La3Zn22 (I41/amd): theory against experiment

### Formation energy
| source | value | notes |
|---|---|---|
| r2SCAN+rVV10 | -0.314 eV/atom | calculated |
| r²SCAN | -0.314 eV/atom | calculated |
| expt. | -647.4 kJ/mol, or -0.2684 eV/atom | formation enthalpy, powder, 298 K, solution calorimetry in liquid tin |